LDA predicts that ordered Mg$_{0.5}$Zn$_{0.5}$O (space group P3m1) (+3% uniaxial strain parallel to [0001]) has a calculated smallest direct gap of 1.680 eV. In experiments on Mg0.5Zn0.5O (alloy, P63mc), the band gap is 4.5 eV (film).

GLLB-SC gives rutile SnO2 (space group P42/mnm) (at 4 GPa) a calculated smallest direct gap of 3.287 eV. As measured, SnO2 (P42/mnm) at ambient pressure has a band gap of 3.6 eV (0 K).

vdW-DF-cx gives HfPtSi (space group F-43m) a calculated smallest direct gap of 2.102 eV.

HSE06 gives Ag$_2$BaS$_2$ (space group P$\bar{3}$m1) a calculated smallest direct gap of 2.032 eV.

r2SCAN0 predicts that ordered Mg$_{0.5}$Hg$_{0.5}$Se$_{0.5}$Te$_{0.5}$ (space group R3m) has a calculated smallest direct gap of 1.922 eV.

LDA predicts that Ga2PAs (space group P-4m2) has a calculated smallest direct gap of 1.082 eV. Experiment gives GaP0.5As0.5 (alloy, F-43m) a smallest direct gap of 2.04 eV (polycrystal, 1e+17 carriers per cm³, 300 K, electroreflectance).

HSE06@PBE predicts that fluorite CaF$_2$ (+1.5% uniaxial strain parallel to [001]) has a calculated smallest direct gap of 9.690 eV. In experiments on unstrained CaF2 (fluorite, Fm-3m), the smallest direct gap is 11.7 eV (single crystal, Γ15-Γ1 interband transition, above exciton peak, reflection spectra).

PBE+D3 predicts that ZnSiN$_2$ (space group R$\bar{3}$m) ([1$\bar{1}$00] axis strained by +3%, remaining dimensions unchanged) has a calculated smallest direct gap of 2.497 eV.

HSE03 gives zinc-blende CdTe (space group F-43m) a calculated smallest direct gap of 1.280 eV. When it is measured, the band gap is 1.45 eV (cubic).

PBE0 predicts that rock salt BaS (space group Fm$\bar{3}$m) (+1.5% equibiaxial strain in (111), other strain components zero) has a calculated smallest direct gap of 4.194 eV. In the lab, unstrained BaS (NaCl type, Fm-3m) shows a smallest direct gap of 3.94 eV (single crystal, 2 K, direct gap at X point).

TPSS predicts that B1 CaTe has a calculated smallest direct gap of 2.717 eV.

GLLB-SC gives TiSiC$_2$ (space group P3m1) (-2% uniaxial strain parallel to [0001]) a calculated smallest direct gap of 2.142 eV.